Simulation summary

Compound; Symmetry; measured; Functional; Bulk modulus [GPa]
Ba3TaAs3O; Pnma; -; r2SCAN+rVV10; 42
Bi4GeTe6S; P-3m1; -; r2SCAN+rVV10; 32
CuSbS3; R-3; -; r2SCAN+rVV10; 45
(NH4)2Cu2P6O18·8H2O; P-1; -; r2SCAN+rVV10; 37
Ni3IrPt4; I4/mmm; -; DFT-r2SCAN; 250
C5H7N5O6; P-1; -; r2SCAN+rVV10; 27
AlB2-type scandium diboride; -; bulk modulus 196 GPa (powder, high-pressure X-ray diffraction); DFT-r2SCAN; 196
Ba3Sn5; Cmcm; -; DFT-r2SCAN; 32
ThFe5; P6/mmm; -; DFT-r2SCAN; 129
Cu2FeInSe4; I-42m; -; DFT-r2SCAN; 66
Ba2Pd4InGe3; P-4m2; -; DFT-r2SCAN; 80
Y2HfN3; Immm; -; DFT-r2SCAN; 203
Sr5P8; C2/m; -; r2SCAN+rVV10; 51
strontium boroarsenate; P3121; -; DFT-r2SCAN; 92
La2Pt8Ge; Amm2; -; DFT-r2SCAN; 172
BaTeO4; I41/a; -; DFT-r2SCAN; 63